Calculated properties

DFT (r2SCAN) predicts that triclinic Na2Mg5(PO4)4 [P-1] has a volume of 11.2 Å³/atom. In the lab, it shows a volume of 11.21 Å³/atom (297 K, diffraction).
DFT (r2SCAN) gives rhombohedral YZrN2 [R-3m] (remark: metallic, and in good metals electrons carry most of the heat) an electronic thermal conductivity by Wiedemann Franz at 300 K of 53.00 W/(m K), a Debye mean of the sound speeds of 5.38 km/s, a highest sound speed in any direction of 8.26 km/s, a lowest sound speed in any direction of 4.70 km/s, an acoustic impedance of a polycrystal of 52.8 MRayl and a least lattice thermal conductivity at 300 K by Cahill's model of 1.35 W/(m K).
hybrid DFT (HSE06) gives tetragonal AgCuHgGeS4 [I-4] a calculated least direct gap of 1.04 eV and a calculated band gap with spin-orbit coupling of 1.03 eV.
DFT (r2SCAN) predicts that a (100)-oriented cubic Ta3Al2N surface [P4_132] has a surface energy of 2.60 J/m2.
DFT (r2SCAN) predicts that triclinic CeHf7O16 [P-1] has a volume of 11.9 Å³/atom.
DFT (r2SCAN) predicts that a (100)-oriented cubic SrTaO3 surface has a surface energy of 1.17 J/m2.
hybrid DFT (HSE06) predicts that orthorhombic Mg3WN4 [Pmn2_1] has a least vertical distance from the electrons' band to the next, near its edge, in HSE06, up to 5 eV of 0.10 eV.
r²SCAN+rVV10 gives tetragonal Ba3OTe2 [P4/nmm] (remark: no self-trapped carrier was found) a hole self-trapping energy of 0.00 eV.
hybrid DFT (HSE06) predicts that orthorhombic PbTi2O5 [Pmmn] has a volume of 14.2 Å³/atom.
HSE06, as a correction to r²SCAN+rVV10 gives the (110) surface of ZnTe [F-43m] (atoms: as cut, against: water) an ionisation energy by HSE06 of 5.24 eV and an electron affinity by HSE06 of 2.81 eV. Experimentally, it has an ionisation energy of 5.76 eV ((110) face). Experimentally, ZnTe (cubic, F-43m) has an electron affinity of 3.5 eV.
DFT (r2SCAN) gives rhombohedral MgIn2N2 [R-3m] an energy of formation of -0.35 eV/atom.
DFT (r2SCAN) gives the (041) surface of Hf3InN [Cmcm] a work function of 4.26 eV.
r²SCAN+rVV10 gives Dy2(CN2)NCl [Cmmm] a density of 6.42 g/cm³ and an energy above competing phases of -17 meV/atom.
DFT (r2SCAN) predicts that tetragonal LaHfPd6 [P4/mmm] has a bulk modulus of 147 GPa.
r²SCAN+rVV10 predicts that a (40-1)-oriented monoclinic In3Te2Se2 surface [C2/m] has a work function of 4.55 eV.
DFT (r2SCAN) predicts that triclinic Ti7Nb8C16Sb [P-1] (no spin) has a density of 6.61 g/cm³, a cohesive energy of 7.13 eV/atom and a states at Fermi level of 0.336 per eV per atom.
rev-vdW-DF2 gives trigonal Bi2Ga2Te5 [P-3m1] an energy of formation of -0.18 eV/atom.
DFT (r2SCAN) predicts that beta-AgVO3 [Cm] has a density of 5.51 g/cm³, an energy above competing phases of -11 meV/atom and a cohesive energy of 5.07 eV/atom. Measurements on AgVO3 (orthorhombic) find a density of 5200 kg/m³.
DFT (r2SCAN) gives a (100)-oriented orthorhombic Ag2PbGeS4 surface [Ama2] a surface energy of 0.23 J/m2.
hybrid DFT (HSE06) predicts that trigonal SrAlSiH [P3m1] has a calculated band gap of 1.12 eV. As measured, it has an optical gap of 0.63 eV (at an unstated temperature, by optical absorption).
DD-r²SCANH with spin-orbit coupling gives Ga2SbP [I-42d] a calculated band gap of 1.48 eV.
hybrid DFT (HSE06) predicts that triclinic GeVO(PO4) [P-1] (remark: the magnetic order is undecided) has a net moment of 0.00 μB/atom.
r²SCAN+rVV10 predicts that monoclinic Li6V2O7 [C2/c] has a bulk modulus of 131 GPa.
DFT (r2SCAN) gives hexagonal ZrNbNi6 [P-6m2] an energy of the cheapest swap of two unlike atoms of -0.09 eV.
r²SCAN+rVV10 gives the (311) surface of AuSb [Fm-3m] a work function of 4.66 eV.
DFT (r2SCAN) predicts that the (10-10) surface of Ti4GaC3 [P63/mmc] has a surface energy of 2.12 J/m2.
r²SCAN+rVV10 predicts that tetragonal ZrMoAl6 [P4/mmm] has a net moment of 0.00 μB/atom.
DFT (r2SCAN) predicts that a dilute Sb dopant in orthorhombic MnFe2Ge3 [Cmmm] has a heat of solution of Sb of 0.14 eV, a heat of solution of Sb at saturation of 0.24 eV and a change of volume by one atom of Sb of 5.6 Å³.
DFT (r2SCAN) predicts that monoclinic Hg3TeS2 [Cc] has an energy of formation of -0.19 eV/atom.
r²SCAN+rVV10 gives a (100)-oriented orthorhombic SbAsSe3 surface [Pnma] a surface energy of 0.22 J/m2.
hybrid DFT (HSE06) predicts that SrLa2O4 [Fd-3m] has a volume of 19.5 Å³/atom.
HSEsol predicts that tetragonal KAg7Mg16Al8Te32 [I-42m] has an energy of formation of -0.75 eV/atom.